Simulation summary

Formula & Symmetry & Case & Functional & Remark & Result & expt. \\
\hline
Mn$_2$As & - & film with its surfaces parallel to the (100) planes, approximately 7 Å thick & DFT-PBEsol & - & average DOS within approximately ±0.2 eV of the Fermi level 0.732 states/eV per atom; spin polarization near the Fermi level -2.55 %; maximum site-projected spin moment 2.991 Bohr magnetons & - \\
zincblende SiC (110) & - & d$_{slab}$ = 13.9 Å, hydrogen termination & PBE+D3(BJ) & doubtful: it includes the strain energy of another functional's geometry & surface formation energy with respect to the bulk and H$_2$ molecules 0.195 J/m2 & - \\
MoWO$_6$ & Amm2, #38 & - & LDA (VWN) & doubtful: it includes the strain energy of another functional's geometry & formation energy referenced to the Cmcm phases of WO$_3$ and MoO$_3$ 0.947 meV/atom & - \\
Bi2Sb2As3Br3 & Cm & sheet, 2 layers & PBE+D3(BJ) & - & cleaving energy 0.31 J/m2 & - \\
InGaSeTe & R3m, #160 & 2D sheet, thickness 1 layer & DFT-r2SCAN & doubtful & average electron effective mass 0.17 m₀ & - \\
Pb$_2$SSe (100) & P4/nmm, #129 & 8.6 Å thick & DFT-PBEsol & - & E$_{vac}$ − E$_{VBM}$ 4.56 eV & - \\
CdI2-type MgI2 & P-3m1 & sheet, 1 layer & PW91 & - & theoretical minimum direct energy gap 4.084 eV & - \\
GaAl3N4 & P3m1 & neutral Al vacancy (site 2 of 3), 32-atom cell & DFT-r2SCAN & - & M$_{tot}$ per cell 3 Bohr magnetons; maximum site-projected spin moment 0.527 Bohr magnetons & - \\
L12 AlCo$_3$ & - & - & PET-OMat-S (machine-learned potential) & - & Voigt–Reuss–Hill shear modulus 43.21 GPa; E$_{VRH}$ 119.6 GPa; alloy formation energy referenced to the Fm$\bar{3}$m phases of aluminum and cobalt -194.0 meV/atom; VRH Poisson's ratio 0.384 & - \\
WS2 & - & sheet & DFT-r2SCAN & - & E$_{vac}$ − E$_{VBM}$ 5.91 eV & - \\
Ag & Fm$\bar{3}$m, #225 & $\mathrm{Pt_{Ag}}$, 1 of 27 replaced & DFT-PBEsol & doubtful & average DOS within approximately ±0.4 eV of the Fermi level 0.258 states/eV per atom & - \\
BN & P$\bar{6}$m2, #187 & 2D sheet, 2L & HSE06@PBE & - & theoretical band gap 5.71 eV & BN (P-6m2): optical gap = 6.15 eV (nanostructure, 1 layer, 4 K, deep-UV reflectance contrast) \\